Simulation summary

We ran DFT-PBE on a (11-20) slab of ordered Ta0.5Nb1.5Mo (P-3m1) (d_slab = 6.8 Å) and found that its E_vac − EF is 4.68 eV.
When a (001) slab of AuHf2 (I4/mmm) (d_slab = 17.3 Å) is calculated with DFT (LDA), the E_vac − EF is 4.26 eV.
We ran PET-MAD-S 1.6 (machine-learned potential) on an isolated sheet of ordered PtTe0.75S0.25Se and found that its formation energy is -0.41 eV/atom.
We ran optB88-vdW on a neutral Lu vacancy defect (VLu) in InLuLi2 (Fm-3m) (cell size N_atoms = 32) and found that its D(E) averaged from about 0.4 eV below to about 0.4 eV above EF is 0.337 states/eV per atom.
When Mg6Te5Se (P31m) is calculated with DFT-PBE, the crystal density is 3.610 g/cm3, the avg. NN distance rNN is 2.727 Å, the a is 7.875 Å, the lattice constant c is 7.390 Å and the mean Mg–neighbor distance (4 nearest neighbors) is 2.782 Å.
We ran DFT-PBEsol on a thin (010)-oriented layer of MoTi (around 12 Å thick, {110} surface in the parent cubic setting) and found that its D(E) averaged from about 0.2 eV below to about 0.2 eV above EF is 1.230 states/eV per atom.
When Hf2PbBaO6 (Amm2) is calculated with MACE-MPA-0 (machine-learned potential), the volume per atom is 14.8 Å3/atom.
When a (001) slab of CrMoSi2 (P21) (d_slab = 14.1 Å) is calculated with DFT-PBEsol (remark: doubtful), the D(E) averaged from about 0.2 eV below to about 0.2 eV above EF is 0.844 states/eV per atom.
We ran DFT-PBE on a C dopant on a N site (CN) (next to 1 Ga and 3 In) in Al2Ga3InN6 (P3m1) (16.7% C doping) and found that its a is 3.226 Å, its lattice constant c is 16.20 Å, its average of the 4 shortest interatomic distances from the doping site is 2.128 Å and its change in cell volume per atom is 0.898 %.
When ZrAs2S6 (P42/m) is calculated with DFT-PBE, the incompressibility is 14 GPa.
When a (11-20) slab of Zr2CS MAX phase (d_slab = 5.1 Å) is calculated with SevenNet-l3i5 (machine-learned potential), the surface energy is 1.71 J m-2.
We ran DFT-r2SCAN on FeNi (Pmmn) and found that its D(E) averaged from about 0.2 eV below to about 0.2 eV above EF is 0.717 states/eV per atom, its Fermi-surface average of vF is 3.461 10⁵ m/s, its spin polarisation in the vicinity of the Fermi level is -61.92 % and its max. atomic spin moment ms is 2.819 μ_B. As measured, FeNi (alloy, Fm-3m) has an ordered moment of 2.6 μB (for Fe, neutron diffuse scattering).
We ran r²SCAN+rVV10 on HfSnSi2O8 (P1) (remark: doubtful: it includes the strain energy of another functional's geometry) and found that its alloy formation enthalpy from the C2 parent compounds HfSi3O8 and HfSn3O8 is 2.722 meV per atom.
We ran DFT-PBE on MoTaCN (P3m1) and found that its volume per atom is 10.8 Å3/atom.
We ran DFT (LDA) on a Ni dopant on a Si site (NiSi) in Ta2Si (I4/mcm) (1 out of 8) (remark: doubtful: it includes the strain energy of another functional's geometry) and found that its energy of substitution is 0.36 eV.
We ran DFT-PBEsol on a (11-20) slab of ScLiS2 (P-6m2) (d_slab = 8.7 Å) and found that its electron affinity is 3.58 eV.
We ran HSE03 on the (010) surface of Al4AsSb3 (Cm) (6.4 Å film) (remark: doubtful: the step to a band edge, which was taken from another method's bands, may not hold here) and found that its electron affinity is 4.95 eV.
When an isolated sheet of Ge2NI (Pmn21) (2-layer-thick film) is calculated with DFT (LDA), the valence band maximum below the vacuum level is 5.31 eV.
When a Ga dopant on a Si site (GaSi) in SiC (I-4m2) (doped at 1 in 16, biaxially strained by -1.2% in the (001) plane) is calculated with DFT-PBE, the a is 3.060 Å, the lattice constant c is 4.452 Å, the average of the 4 shortest interatomic distances from the doping site is 2.001 Å and the change in cell volume per atom is 0.860 %.
We ran BLYP on a Cl dopant on an O site (ClO) (next to 1 Hf and 1 Ti) in ordered PbHf0.5Ti0.5O3 (Pmm2) (16.7% Cl doping) (remark: doubtful) and found that its total spin moment per cell is 0.944 μ_B and its max. atomic spin moment ms is 0.642 μ_B.
We ran PW91 on BiS2 (C2/m) and found that its formation energy is -0.31 eV/atom.
We ran PBE+D3(BJ) on a (11-20) slab of GaIn2N3 (P3m1) (d_slab = 3.4 Å) and found that its electron affinity is 4.13 eV.
When a (11-20) slab of SnGe2 (P3m1) (6.3 Å thick hydrogen-passivated film) is calculated with DFT-PBE (remark: doubtful: it includes the strain energy of another functional's geometry), the excess energy per unit surface area vs. the bulk and free H2 molecules is 0.379 J m-2.
When a Te dopant on a P site (TeP) (4-fold site) in InBP2 (R3m) (1 out of 14) is calculated with DFT (LDA) (remark: doubtful: it includes the strain energy of another functional's geometry), the energy of substitution is 1.85 eV.